We ran r²SCAN+U on CuCd$_{2}$P$_{2}$O$_{8}$ (space group No. 2) and found that its cell volume per atom is 12.6 Å³ per atom. As measured, CuCd2P2O8 (P-1) has a volume of 12.51 Å³/atom (295 K, diffraction).